Simulation summary

Experimentally, CrBiO3 (C2/c) has a saturation moment per atom of 0.01 μB (in a saturating field, approximate weak net moment of antiferromagnet, below 120 K). At the r2SCAN meta-GGA level, CrBiO3 (space group Pm-3m) (remark: not the ground state) shows a net magnetic moment of 0.60 μB per atom.

According to r2SCAN meta-GGA, Ni$_5$Si (space group P-62m, #189) (+1.5% uniaxial strain along [11-20]) has a volume of 10.4 Å³ per atom.

When NiSi (Pnma) is measured, the formation enthalpy is -20.6 kcal/mol (298 K). According to vdW-DF-cx, NiSi (space group Pmmn, #59) (remark: doubtful: it includes the strain energy of another functional's geometry) has a formation energy of -0.50 eV per atom.

At the HSEsol level, KOsAlH$_6$ (space group P312, #149) (remark: doubtful) shows a hole mass (harmonic mean over directions) of 6.177 m_e.

According to r²SCAN+rVV10, YGaI2Cl2 (space group P-1) (-1% biaxial strain in the (001) plane) has a theoretical smallest direct gap of 1.917 eV.

At the DFT (PBEsol) level, TlCuBrI (space group P3m1, #156) shows a volume of 34.0 Å³ per atom.

At the HSE06 hybrid DFT level, CsRbCa2Sb2 (space group P4mm) (on the lattice of CsRbCa2Bi2) shows a mean electron effective mass of 0.22 electron masses.

At the MACE-MPA-0 (machine-learned potential) level, In$_5$GaN$_3$As$_3$ (space group P3m1, #156) shows a volume of 17.5 Å³ per atom.

According to HSE06 hybrid DFT, Rb2HCl (space group P4/mmm) has a formation energy of -1.09 eV per atom.

According to r2SCAN meta-GGA, Pb$_3$Zn$_3$S$_2$Se$_4$ (space group Cm, #8) has a formation energy of -0.65 eV per atom.

At the PET-OMat-S (machine-learned potential) level, Cr$_3$Pt$_5$ (space group P4/mmm, #123) (on the lattice of V3Pt5) shows an elastic constant C44 of 77.28 GPa, a Poisson's ratio (Hill average) of 0.286, a longitudinal speed of sound in a polycrystal of 4.134 km/s, a transverse speed of sound in a polycrystal of 2.262 km/s and an elastic Debye temperature of 307.3 K.

At the r²SCAN+rVV10 level, Mo4Co2NiAg (space group Pmm2) (remark: doubtful: it includes the strain energy of another functional's geometry) shows a formation energy of 0.30 eV per atom.

According to r2SCAN meta-GGA, BaHfSb$_2$O$_8$ (space group P-3m1, #164) has a mean electron effective mass of 0.44 electron masses.

In the lab, unstrained BaNb2O6 (C2221) shows a band gap of 3.77 eV (powder, diffuse reflectance). According to B3LYP, BaNb$_2$O$_6$ (space group Pmma, #51) (+2.4% biaxial strain in the (001) plane, other dimensions held) has a theoretical band gap of 3.44 eV.

At the PET-OMat-S (machine-learned potential) level, Sc$_3$Ag$_3$VS$_8$ (space group R-3m, #166) (remark: without LO-TO splitting) shows a highest zone-center phonon frequency of 309 cm⁻¹.

At the r2SCAN meta-GGA level, Cd$_3$Ga$_3$Si$_2$SbO$_{14}$ (space group P321, #150) shows an onset of strong absorption (10 per μm) of 4.421 eV, a reflectance at 589 nm of 9.505 %, a refractive index at 589 nm of 1.891, an extinction coefficient at 589 nm of 0.000, a refractive index at 193 nm of 2.033 and an extinction coefficient at 193 nm of 0.438.

According to DFT-LDA, Ba$_2$YZrO$_6$ (space group C2/m, #12) (at 10 GPa) has a theoretical band gap of 0.00 eV.

According to PET-MAD-S 1.6 (machine-learned potential), Y$_4$Rh$_3$Pt (space group P4/mmm, #123) (+1% biaxial strain in the (110) plane) has an energy relative to the unstrained cell of 1.879 meV/atom and a mean in-plane stress, positive in tension of 1.497 GPa.

According to r2SCAN meta-GGA, CaLa$_2$Ag$_6$ (space group P6/mmm, #191) has a lattice constant a of 8.255 Å, a lattice constant c of 3.731 Å, a density of 7.279 g/cm³, a mean distance to the nearest neighbour of 2.933 Å, a shortest distance from Ca to its first shell of neighbours of 3.313 Å and a longest distance from Ca to its first shell of neighbours of 3.731 Å.

According to DFT (PBEsol), PbZnSe$_2$ (space group C2/m, #12) has a formation energy of -0.41 eV per atom.

According to PBEsol+DMFT, Mn$_3$Pt$_2$Fe$_3$ (space group R-3m, #166) (at 3 GPa) (remark: not the ground state) has a largest lasting moment of a d shell in the paramagnet of 3.263 μB and a largest instantaneous moment of a d shell of 3.487 μB.

At the DFT (PBEsol) level, FeNi$_2$S$_4$ (space group Fd-3m, #227) (on the lattice of FeCr2S4) (remark: doubtful) shows a largest spin moment on one atom of 2.463 μB.

At the r²SCANh level, In$_2$Al$_4$As$_5$Bi (space group P3m1, #156) (-1.5% biaxial strain in the (0001) plane) shows a theoretical smallest direct gap of 0.685 eV.

According to PBE+U, NaCr3O6 (space group Cc) has a formation energy of -2.10 eV per atom.